Simulation summary

Sc2Ca2O5 (C2/m)
functional: r2SCAN+D3(BJ)
remark: doubtful
direction-averaged hole mass m_h (harmonic mean): 1.447 mₑ

HfSSe (P3m1), under 6 GPa pressure
functional: PBEsol0
calculated direct gap E_g,dir: 2.408 eV

ZnNa3F6 (C2/m)
functional: GGA-PBEsol
mean distance between the sodium site and the 6 closest atoms: 2.383 Å

inverse perovskite Sr3NSb
functional: GGA-PBEsol
calculated band gap: 0.15 eV
measured: band gap = 1.15 eV (powder, diffuse reflectance)